Calculated properties

[HSE06] lithium hexafluorogallate (R3, rhombohedral): calculated band gap = 9.41 eV
[r2SCAN for the defects, against the other code's G0W0 band edges] cubic BaSnO3 (Pm-3m): p-type doping limit above G0W0's valence-band top = 1.18 eV, n-type doping limit below G0W0's conduction-band bottom = -1.62 eV
[r²SCAN] Ba2UO5 (C2/c, monoclinic): volume = 18.3 Å³ per atom
[r²SCAN] Sr2Sn (Pnma, orthorhombic), (100)-oriented surface: surface energy = 0.58 J/m²
[r2SCAN+rVV10] NbMn2P12 (C2/c, monoclinic): net moment = 0.00 μB per atom
[HSE06+D3] Rb2CdSnTe4 (I-42m, tetragonal): calculated band gap = 1.48 eV
[r2SCAN+rVV10] Nd3Se2I5 (Pnma, orthorhombic) (remark: 4f moments left out): net moment = 0.00 μB per atom
[r²SCAN] La3CuGe3 (Imm2): volume = 25.0 Å³ per atom
[r²SCAN] Ba2MgF6 (I4/mmm, tetragonal), (101)-oriented surface: surface energy = 0.64 J/m²
[r²SCAN] CoRu7 (P-6m2): shear modulus = 175 GPa, Young's modulus = 442 GPa
[HSEsol] Li24RuNb7O28 (P1): volume = 9.4 Å³ per atom
[an optimally tuned hybrid (PBE-based, with a spin-orbit correction)] SrCu2GeSe4 (P3121, trigonal): calculated excess of the least direct gap over the band gap, by the optimally tuned hybrid = 0.01 eV
[r2SCAN+D4] LaBiOS2 (P4/nmm, tetragonal): density = 6.23 g/cm³, energy above competing phases = -4 meV/atom
[r²SCAN] AlRuO4 (P21/c, monoclinic): largest atomic moment = 1.40 μB, magnetisation = 0.00 T, lead of parallel spins over the best other order = -166 meV per magnetic atom
[r²SCAN] Y5Pt2O12 (C2/m, monoclinic): energy of formation = -2.80 eV per atom
[r2SCAN+D4] gallium germanium telluride (R-3m, rhombohedral): energy of formation = 0.08 eV per atom
[r²SCAN] Al2SnO5 (Cmcm, orthorhombic): net moment = 0.00 μB per atom
[DD-r2SCANH] aluminum sulfide (R-3c, rhombohedral): excess of the least direct gap over the band gap by DD-r2SCANH = 0.31 eV
[r²SCAN] SrNd2BeO5 (Pna21, orthorhombic): density = 6.77 g/cm³, energy above competing phases = -33 meV/atom
[r²SCAN] SrIr2 (Fd-3m, cubic): bulk modulus = 160 GPa [measured: bulk modulus 148.7 GPa (cubic Laves phase C15 (MgCu2 type))]
[r²SCAN] L12 Ni3Pt (Pm-3m): largest atomic moment = 0.90 μB, magnetisation = 0.70 T, size of the spin polarisation at Fermi level = 76 %, lead of parallel spins over the best other order = 82 meV per magnetic atom [measured: saturation moment per atom 0.415 μB (Cu3Au type, 0 K, ordered state)]
[r²SCAN] Sc5Ir4Ag (P4/mmm, tetragonal): calculated band gap = 0.00 eV
[r²SCAN] SrIr2Al5 (Immm): bulk modulus = 65 GPa
[r²SCAN] Mn8CoNi9Al18 (C2/m, monoclinic), (010)-oriented surface: work function = 4.65 eV
[r2SCAN+rVV10] α-germanium telluride, NM calculation: energy of formation = -0.04 eV per atom [measured: GeTe (R3m): formation enthalpy -7.8 kcal/mol (298 K)]
[r2SCAN+U] iron(II) oxide (Immm, orthorhombic): free energy of adsorbed OH = 0.58 eV, overpotential of oxygen evolution = 0.88 V, free energy of the step from OH to O = 2.11 eV
[r2SCAN+rVV10] BeSO4 (I-4), (100) surface: semilocal electron affinity = 1.98 eV, semilocal ionisation energy = 9.87 eV
[r2SCAN+rVV10] Li2Ga7 (C2/m): net moment = 0.00 μB per atom
[r²SCAN] Gd2NiPtO6 (P21/c) (remark: the magnetic order is undecided): net moment = 1.60 μB per atom
[r²SCAN] Ti4SiN3 (P63/mmc, hexagonal): shear modulus = 149 GPa, Young's modulus = 368 GPa
[r²SCAN] Mg2PdCu3 (R-3m, rhombohedral), (20-25)-oriented surface: work function = 3.81 eV
[r²SCAN] Zr6Ga2O (Fm-3m): shear modulus = 42 GPa, Young's modulus = 112 GPa